Within r²SCAN, tetragonal MoZr₈ (I4/mmm, no. 139) is found to have a volume of 22 Å³ per atom.
tetragonal BaHMgSb (P4/nmm, no. 129) was studied in PBEsol+D3, where its volume equals 24 Å³ per atom.
orthorhombic Nb₁₁W (Immm, no. 71) (uniaxially strained by +1.5% along [010]) was studied in GGA-PBEsol, where its volume equals 17 Å³ per atom.
Ga7AlTe3Se5 (P3m1) (at 4 GPa) was studied in rev-vdW-DF2, where its volume equals 24 Å³ per atom.
Within GGA-PBEsol, monoclinic AlCa₄Ni₄ (C2/m, no. 12) (biaxially strained by +1.5% in the (010) plane) is found to have a volume of 20 Å³ per atom.
Within PET-OMat-S (machine-learned potential), tetragonal BaP₂Ti (P4/nmm, no. 129) is found to have a volume of 26 Å³ per atom.
Ba3Pd2P4 (C2/m) was studied in HISS, where its volume equals 24 Å³ per atom.
SrAg2Pt (Cmcm) was studied in PET-OMat-S (machine-learned potential), where its volume equals 23 Å³ per atom.
triclinic GaNbO₄ (P1, no. 1) (ordered P1 structure with 62% unlike-atom pairs) was studied in GGA-PBEsol (remark: doubtful: it relaxed to a cell whose proportions differ from the given one's by over 8%), where its volume equals 12 Å³ per atom. When GaNbO4 (C2) is measured, the volume is 12.59 Å³/atom (diffraction).
Within GGA-PBEsol, monoclinic Al₄O₈Si (C2/m, no. 12) is found to have a volume of 10 Å³ per atom.
Within PET-OMAD-S (machine-learned potential), orthorhombic C₂LaRu (Amm2, no. 38) is found to have a volume of 15 Å³ per atom.
D023 MnPd₃ (I4/mmm, no. 139) (biaxially strained by -1.5% in the (001) plane) was studied in GGA-PBEsol, where its volume equals 14 Å³ per atom. When unstrained MnPd3 (I4/mmm) is measured, the volume is 14.83 Å³/atom (diffraction).
tetragonal Ag₂BaNb₂O₇ (I4/mmm, no. 139) was studied in MACE-MPA-0 (machine-learned potential), where its volume equals 15 Å³ per atom.
Within HSE06+D3, monoclinic C₈H₂F₄O₄ (C2/m, no. 12) (at 4.5 GPa) is found to have a volume of 10 Å³ per atom.
tetragonal Cu₂MnRh₅ (I4/mmm, no. 139) (biaxially strained by -0.8% in the (100) plane) was studied in HSE06 (remark: doubtful), where its volume equals 13 Å³ per atom.
tetragonal Cd₄MnPd₅ (P4/mmm, no. 123) (AFM stacking of FM (100) layers) was studied in HSE06, where its volume equals 17 Å³ per atom.
Within r²SCAN, monoclinic As₂BaGeSr (P2₁, no. 4) (biaxially strained by +0.75% in the (001) plane) is found to have a volume of 30 Å³ per atom.
TmMn2Ge2 (I4/mmm) was studied in GGA-PBEsol, where its volume equals 16 Å³ per atom.
Within r²SCAN, Ag2Au (P-3m1) is found to have a volume of 17 Å³ per atom.
Within PET-OMat-S (machine-learned potential), tetragonal CLi₂N₂ (I4/mmm, no. 139) is found to have a volume of 12 Å³ per atom. When it is measured, the volume is 11.78 Å³/atom (diffraction).
Within optPBE-vdW, monoclinic GeHfO₄ (Cm, no. 8) is found to have a volume of 13 Å³ per atom. Experiment gives GeHfO4 (I41/a) a volume of 10.34 Å³/atom (diffraction).
cubic Cu₃In₈Ir (Pm3̄m, no. 221) was studied in r²SCAN, where its volume equals 21 Å³ per atom.
Within PET-OMat-S (machine-learned potential), SrCd2Sn2 (P21/m) is found to have a volume of 29 Å³ per atom.
tetragonal RuV₇ (I4/mmm, no. 139) (uniaxially strained by -3% along [001]) was studied in r2SCAN+rVV10, where its volume equals 13 Å³ per atom.
trigonal Ag₂Bi₄Mg₂Sr₃ (P3̄m1, no. 164) was studied in PET-MAD-S 1.6 (machine-learned potential), where its volume equals 31 Å³ per atom.
monoclinic AuCl₃ (P2₁/c, no. 14) (at 8 GPa) was studied in rev-vdW-DF2, where its volume equals 20 Å³ per atom. Experiment gives AuCl3 (P21/c) at ambient pressure a volume of 26.81 Å³/atom (diffraction).
Within r2SCAN+D3(BJ), monoclinic Br₃V (C2/m, no. 12) (spin-polarized, FM) is found to have a volume of 27 Å³ per atom.
Within rev-vdW-DF2, B2 AlPd (uniaxially strained by +0.5% along [111]) is found to have a volume of 14 Å³ per atom.
Within HSE06, rhombohedral AlLaO₆P₂ (R3̄m, no. 166) is found to have a volume of 11 Å³ per atom.
monoclinic Ca₂Fe₂N₃ (C2/m, no. 12) (uniaxially strained by -0.8% along [010]) was studied in GGA-PBEsol, where its volume equals 12 Å³ per atom.
Pt3CoO4 (Cc) was studied in PBE+U, where its volume equals 12 Å³ per atom.
Within LDA, Ba4Pd (Pm-3m) is found to have a volume of 44 Å³ per atom.